First-principles data

With PET-OMAD-S (machine-learned potential), we obtain for cubic Pt₂CuZn (space group Fm3̄m) a cell volume per atom of 13.5 Å3/atom.

Calculations on cubic SrMoS₃ (space group Pm3̄m) (at 4.5 GPa) with PBEsol yield an electronic density of states near the Fermi level (within about 0.2 eV) of 0.471 states/eV per atom.

Calculations on monoclinic Hg₃Zn₂CdSe₃Te₃ (space group Cm) with PBEsol yield a formation energy per atom of -0.33 eV atom⁻¹.

Calculations on hexagonal CeNiHg (space group P6̄2m) with SevenNet-l3i5 (machine-learned potential) yield a VRH shear modulus G of 20.58 GPa, a Young's modulus E in the Hill approximation of 56.39 GPa, an elastic tensor component C11 of 94.40 GPa, an elastic tensor component C12 of 58.02 GPa, an elastic tensor component C13 of 63.93 GPa and an elastic tensor component C33 of 90.90 GPa.

Calculations on hexagonal CdWN₂ (space group P6₃/mmc) (on the lattice of ZnWN2) with r²SCAN yield a directionally averaged hole effective mass (harmonic mean) of 0.757 m_0, a VRH shear modulus G of 175.5 GPa, a Young's modulus E in the Hill approximation of 467.8 GPa, an elastic tensor component C11 of 693.7 GPa and an elastic tensor component C12 of 349.5 GPa.

Calculations on trigonal SrAlGeH (space group P3m1) (+2% biaxial strain in the (10-10) plane) with rev-vdW-DF2 yield a directionally averaged hole effective mass (harmonic mean) of 0.270 m_0, an energy difference ΔE with respect to the unstrained lattice of 4.739 meV/atom and an average of the two in-plane principal stresses (tension taken as positive) of 1.862 GPa.

With mBEEF, we obtain for tetragonal Gd₂MoO₆ (space group I4̄2m) (at 16 GPa) a net magnetic moment μ of 1.56 μ_B/atom.

Calculations on orthorhombic Al₂B₃As₃Sb₂ (space group Imm2) (+2% uniaxial strain along [010]) with PBEsol yield an electronic density of states near the Fermi level (within about 0.2 eV) of 0.222 states/eV per atom, an energy difference ΔE with respect to the unstrained lattice of 2.202 meV/atom and a uniaxial stress σ (positive in tension) of 1.740 GPa.

Calculations on tetragonal RbNa₂TcO₄ (space group I4̄) with PET-OMat-S (machine-learned potential) yield a softest optical mode frequency at q = 0 (negative if unstable) of 95.36 cm-1.

With HSE06, we obtain for ramsdellite-type titanium(IV) oxide (+2% biaxial strain in the (100) plane) a cell volume per atom of 11.6 Å3/atom. When unstrained TiO2 (Pnma) is measured, the volume is 11.43 Å³/atom (diffraction).

Calculations on monoclinic Mn₅Pt (space group C2/m) with PBEsol (remark: doubtful) yield a polycrystalline longitudinal sound velocity of 5.484 km s⁻¹, a S-wave velocity of the polycrystalline material of 3.329 km s⁻¹ and a θD from the mean sound velocity of 481.8 K.

Calculations on cubic Hf₂CrMn (space group Fm3̄m) (-3% uniaxial strain along [111], other dimensions held) with r²SCAN yield an electronic density of states near the Fermi level (within about 0.2 eV) of 0.619 states/eV per atom, an average vF of 3.613 10⁵ m/s, a spin polarisation in the vicinity of the Fermi level of -71.98 %, a highest spin magnetic moment among all atomic sites of 2.738 Bohr magnetons, an energy difference ΔE with respect to the unstrained lattice of 10.82 meV/atom and a uniaxial stress σ (positive in tension) of -7.047 GPa.

Calculations on triclinic CuAg₃Hg₂Si₂S₈ (space group P1) with AM05 yield a me* of 0.18 m_0.

Calculations on CaPtAs2 (space group Cmcm) with PBEsol yield a cell volume per atom of 20.6 Å3/atom.

Calculations on tetragonal Sc₄Sb₂PTe (space group P4/mmm) with PBEsol yield an electronic density of states near the Fermi level (within about 0.2 eV) of 0.275 states/eV per atom, a VRH shear modulus G of 44.92 GPa, a Young's modulus E in the Hill approximation of 113.2 GPa, an elastic tensor component C11 of 184.4 GPa, an elastic tensor component C12 of 25.56 GPa and an elastic tensor component C13 of 26.27 GPa.

Calculations on Ga3AlNAs3 (space group P3m1) with PBEsol yield an electronic density of states near the Fermi level (within about 0.2 eV) of 0.080 states/eV per atom.

With MN15, we obtain for triclinic Cs₂SnPbSe₆ (space group P1) a calculated bandgap energy of 2.46 eV.

Calculations on orthorhombic lanthanum orthotantalate (space group Pbca) with HSE06 yield a maximum distance from Ta to its first-shell neighbors of 2.011 Å.

Calculations on rhombohedral Y₃AlO₆ (space group R3) (at 9 GPa) with r²SCAN yield a cell volume per atom of 11.9 Å3/atom.

With HSE06, we obtain for tetragonal HfNi₈ (space group I4/mmm) a calculated bandgap energy of 0.00 eV.

Calculations on trigonal RuAl₃Co₂ (space group P3m1) with LDA yield an electronic density of states near the Fermi level (within about 0.2 eV) of 1.013 states/eV per atom, a spin polarisation in the vicinity of the Fermi level of -24.16 % and a highest spin magnetic moment among all atomic sites of 1.637 Bohr magnetons.

Calculations on orthorhombic BaCa₂Sn₄ (space group Immm) with HSE06 yield an electronic density of states near the Fermi level (within about 0.2 eV) of 0.361 states/eV per atom, a VRH shear modulus G of 19.24 GPa, a Young's modulus E in the Hill approximation of 49.03 GPa, a ν_VRH of 0.274, a polycrystalline longitudinal sound velocity of 3.517 km s⁻¹ and a S-wave velocity of the polycrystalline material of 1.962 km s⁻¹.

Calculations on tetragonal Zr₂MoGe₂ (space group P4/mbm) with PBEsol yield a formation energy per atom of -0.75 eV atom⁻¹.

With HSE06+D3(BJ), we obtain for monoclinic C₁₀H₈BrN₃O₂ (space group P2₁/m) a calculated bandgap energy of 3.33 eV.

With r²SCAN+rVV10, we obtain for MoO3 (space group Cmcm) (-0.5% uniaxial strain along [010]) a maximum distance from Mo to its first-shell neighbors of 1.669 Å and a mean lateral strain ε_lat of 0.035 %.

Calculations on tetragonal TiMoN (space group I4₁md) (+2% uniaxial strain along [110], other dimensions held) with r²SCAN yield an electronic density of states near the Fermi level (within about 0.2 eV) of 0.748 states/eV per atom, an energy difference ΔE with respect to the unstrained lattice of 5.989 meV/atom and a uniaxial stress σ (positive in tension) of 7.976 GPa.

Calculations on cubic Li₃AsSe₄ (space group P4̄3m) with MACE-MPA-0 (machine-learned potential) yield a formation energy per atom of -0.68 eV atom⁻¹.

With r²SCAN, we obtain for trigonal Fe₉Al₂In (space group P3̄m1) an elastic tensor component C44 of 37.65 GPa and a highest spin magnetic moment among all atomic sites of 2.647 Bohr magnetons.

With DD-PBE0, we obtain for hexagonal InAl₁₁O₁₇ (space group P6₃/mmc) (+2% biaxial strain in the (10-10) plane, other dimensions held) a calculated direct gap Eg,dir of 6.091 eV.

With r²SCAN, we obtain for tetragonal silver selenogallate (space group P4̄m2) an elastic tensor component C33 of 86.30 GPa, an elastic tensor component C44 of 21.81 GPa, a ν_VRH of 0.358, a polycrystalline longitudinal sound velocity of 3.845 km s⁻¹, a S-wave velocity of the polycrystalline material of 1.808 km s⁻¹ and a θD from the mean sound velocity of 207.8 K. When AgGaSe2 (chalcopyrite, I-42d) is measured, the Debye temperature is 156 K.

Calculations on tetragonal In₃PtAu₂ (space group P4/mmm) with OFR2 yield an electronic density of states near the Fermi level (within about 0.2 eV) of 0.339 states/eV per atom.

Calculations on orthorhombic Pt₂Al (space group Pnma) with PET-OMat-S (machine-learned potential) yield a cell volume per atom of 14.9 Å3/atom.